First-principles data

crystal; symmetry; case; measured; method; mean atomic volume [A^3/atom]
In₃S₄; No. 227; +0.5% [001] uniaxial strain; unstrained In3S4 (Fd-3m): volume 22.02 Å³/atom (diffraction); r2SCAN; 24
USbBi; P4/nmm; +1.2% biaxial strain in the (100) plane; -; PBEsol; 27
SnTaZrTe₆; No. 8; -; -; optB88-vdW; 32
Ag₂Rh₄Sc₂B; No. 139; -; -; r2SCAN+SOC; 15